Computed values

Calculations on an isolated sheet of Cr2Si2Te5S with GGA-PBE (remark: doubtful) yield an electron affinity (EA) of 4.53 eV. With GGA-PBEsol, we obtain for Ga_Al (next to 4 Pt) in Pt3CuAl8 (Cmmm) (1 in 16) (remark: doubtful) a substitution energy of 0.36 eV. Measurements on Mo0.25W0.75S2 (R3m) find an optical gap of 1.9 eV (nanostructure, 1 layer, 295 K, reflectance contrast). With PBE0@PBE, we obtain for MoW3S8 (R3m) a calculated band gap of 2.15 eV. Calculations on Ge2Si3 (C2/m) with GGA-PBEsol yield a closest contact distance among atoms other than hydrogen of 2.355 Å. With SevenNet-0 (machine-learned potential), we obtain for the (110) surface of Li2ClF (P4/mmm) (16.5 Å film) an E_surf of -0.26 J m⁻². Calculations on a (11-20)-oriented surface of RbSbF6 (R-3) (11.6 Å film) with GGA-PBEsol yield an electron affinity (EA) of 4.51 eV. With PBE+D3(BJ), we obtain for Bi_Se (site 3 of 4) in InGa3Se4 (P3m1) (1 in 16) an a-axis length of 3.877 Å, a c-axis lattice parameter of 15.95 Å, an average distance from the dopant site to its 3 nearest neighbors of 2.683 Å and a ΔV/V (per-atom volumes) of 1.186 %. With HSE03, we obtain for an isolated sheet of GeSb2SeTe3 (R3m) (1 layer) (remark: doubtful) an electron affinity (EA) of 4.13 eV. With GGA-PBEsol, we obtain for the (100) surface of Ga3AsSb2 (I-4m2) (10.6 Å film) an E_surf of 0.59 J m⁻². With GGA-PBE, we obtain for a (110)-oriented surface of YScN2 (P4/mmm) (11.8 Å film) an E_surf of 0.90 J m⁻². Calculations on Si_B in WB4 (Immm) (under +1.5% of biaxial strain in the (001) plane, 1 in 32) with GGA-PBEsol yield a density of states within about 0.4 eV of the Fermi energy of 0.116 states/eV per atom. With GGA-PBE, we obtain for a neutral Ti-on-In antisite in Ti2InC (P63/mmc) (32-atom cell) an average outward displacement of the defect's nearest neighbors of -0.010 Å and a maximum host-atom displacement of 0.024 Å. With DFT-LDA, we obtain for neutral V_Cr in MoCrS2Se2 (P3m1) (24-atom cell) (remark: doubtful) a net spin magnetisation per cell of 1.932 Bohr magnetons. With vdW-DF, we obtain for an isolated sheet of SbBr3 (C2/m) (1 layer) a cleavage energy of 0.19 J m⁻². Calculations on Co3Ge2S2 (R-3m) with WC yield a total magnetic moment per atom of 0.05 μB/atom. With rVV10, we obtain for neutral V_Se (site 3 of 6) in WZr3S2Se6 (P3m1) (36-atom cell) an average outward displacement of the defect's nearest neighbors of 0.252 Å and a maximum host-atom displacement of 0.560 Å.